Ba2GeAl in R3m, No. 160 by PET-OMAD-S (machine-learned potential) (remark: without LO-TO splitting) => maximum zone-center phonon frequency (no LO-TO splitting) 321 cm^-1
CsCuC2 in P4/mmm by SevenNet-l3i5 (machine-learned potential) (remark: without LO-TO splitting) => maximum zone-center phonon frequency (no LO-TO splitting) 1956 cm^-1 [measured: CsCuC2 (P42/mmc): highest zone-centre phonon 1945 cm⁻¹ (powder, Raman)]
Al2PSb in C2/m, No. 12, with the lattice vectors of Ga2PSb by HSE12s (remark: without LO-TO splitting) => maximum zone-center phonon frequency (no LO-TO splitting) 304 cm^-1
L12 NbRu3, uniaxial strain ∥ [001]: +2% by PBEsol (remark: without LO-TO splitting) => maximum zone-center phonon frequency (no LO-TO splitting) 210 cm^-1